Computed values

Compound & Space group & System & Theory & Remark & Result & experiment \\
\hline
Pt$_{2}$ZnGe$_{2}$ & P$\bar{3}$m1 & at 8 GPa & HSEsol & - & computed bandgap 0.00 eV & - \\
Cd2Zn4S2TeSe3 & Cm & +2% uniaxial strain along [001] & r2SCAN & - & conduction-band effective mass 0.13 m0 & - \\
CaCoGe & P4/nmm & - & mBEEF & doubtful: it relaxed to a cell whose proportions differ from the given one's by over 8% & V/N 20.0 Å³/atom & - \\
bismuthinite (Bi$_{2}$S$_{3}$) & - & - & rev-vdW-DF2 & - & conduction-band effective mass 0.51 m0 & electron mass = 0.76 m_e (polycrystal, 3.4e+19 carriers per cm³, 295 K) \\
Y$_{3}$ScGa$_{4}$O$_{12}$ & Pm & lattice parameters set to Y$_{3}$ScAl$_{4}$O$_{12}$ values & PBEsol & - & shear modulus (VRH average) 103.0 GPa; Young's modulus (Voigt–Reuss–Hill average) 273.9 GPa; Poisson's ratio from the Hill-averaged bulk and shear moduli 0.330; polycrystalline longitudinal elastic wave velocity v$_{l}$ 7.870 km s⁻¹; v$_{t}$ (polycrystal) 3.969 km s⁻¹ & - \\
TiTa$_{4}$Fe$_{5}$ & P4/mmm & +1.2% isotropic strain within the (001) plane & mBEEF & doubtful & net magnetization 0.43 μ_B/atom & - \\
BaCu$_{3}$O$_{4}$ & Cmmm & uniaxial ε_[001] = +2.25%, ε$_{⊥}$ = 0 & r2SCAN-L & doubtful & largest local magnetic moment (spin contribution) 0.467 μB & - \\
Sr$_{4}$SbAsBr$_{2}$ & P2$_{1}$/m & - & PET-OMat-S (machine-learned potential) & - & lowest optical phonon frequency at Γ (imaginary shown as negative) 28.42 cm^-1 & - \\
Mn$_{3}$FePd$_{2}$Ni$_{6}$ & Pmm2 & - & PBEsol & - & computed bandgap 0.00 eV & - \\
B7N2P5 & I-4m2 & - & LAK & - & harmonic mean of the directional hole effective masses 0.309 m0 & - \\
Ni$_{3}$Au$_{2}$Ga & Cmmm & - & PET-OMat-S (machine-learned potential) & - & shear modulus (VRH average) 45.46 GPa; Young's modulus (Voigt–Reuss–Hill average) 124.6 GPa; Poisson's ratio from the Hill-averaged bulk and shear moduli 0.370; polycrystalline longitudinal elastic wave velocity v$_{l}$ 4.124 km s⁻¹; v$_{t}$ (polycrystal) 1.873 km s⁻¹; Debye temperature (elastic) 263.0 K & - \\
NaHCl$_{2}$ & Pnnm & +3% uniaxial deformation along [010] & LDA & doubtful & harmonic mean of the directional hole effective masses 1.367 m0 & - \\
W & Fm$\bar{3}$m & - & LDA & - & DOS within ~0.2 eV of E$_{F}$ 1.218 states/eV per atom; average v$_{F}$ 5.188 10⁵ m/s & - \\
In$_{4}$NP$_{2}$Sb & P3m1 & P3m1 ordered phase, 30% dissimilar pairs & LDA & - & DOS within ~0.4 eV of E$_{F}$ 0.128 states/eV per atom & - \\
Zr$_{2}$Al$_{3}$ & Fdd2 & -3% isotropic strain within the (001) plane & r2SCAN & - & a 9.298 Å; lattice parameter b 13.52 Å; c-axis length 5.672 Å; density 4.907 g/cm³; average nearest-neighbor distance ⟨d$_{NN}$⟩ 2.686 Å; shortest Al–X distance (X in the first shell) 2.598 Å & Zr2Al3 (Fdd2): a = 9.601, b = 13.91, c = 5.578 Å (on the paper's own axes); unstrained Zr2Al3 (Fdd2): density = 4.7 g/cm³ (X-ray density) \\
Li$_{2}$Al$_{2}$GeO$_{6}$ & C2/m & - & PBEsol & - & V/N 9.1 Å³/atom & - \\
NaLaZr2O6 & R3 & -1.5% uniaxial strain along [1-100] & HSE06 & - & V/N 13.5 Å³/atom & - \\
Ca2Co2O5 & P4/mmm & - & r2SCAN & not the ground state; doubtful & net magnetization 0.62 μ_B/atom & - \\
Mn$_{6}$GaGe & P4/mmm & -1% isotropic strain within the (100) plane & HSE06 & - & DOS within ~0.2 eV of E$_{F}$ 0.343 states/eV per atom; spin polarisation in the vicinity of the Fermi level 19.95 %; largest local magnetic moment (spin contribution) 4.508 μB & - \\
Mg$_{2}$TaN$_{3}$ & C2/c & +0.75% uniaxial deformation along [010] & r2SCAN & - & V/N 12.3 Å³/atom & - \\
MnAg$_{2}$Sn & Fm$\bar{3}$m & lattice parameters set to MnPd$_{2}$Sn values & OFR2 & - & computed bandgap 0.00 eV & - \\
Fe$_{5}$In & Cmmm & - & mBEEF & - & spin polarisation in the vicinity of the Fermi level -40.77 %; largest local magnetic moment (spin contribution) 2.836 μB & - \\
NbCrMo$_{6}$ & P4/mmm & - & PBEsol & - & V/N 15.1 Å³/atom & - \\
shandite Co$_{3}$Sn$_{2}$S$_{2}$ & - & -1.5% isotropic strain within the (10$\bar{1}$0) plane & vdW-DF2 & - & net magnetization 0.14 μ_B/atom & unstrained Co3Sn2S2 (R-3m): saturation moment per atom = 0.1314 μB (single crystal, magnetisation) \\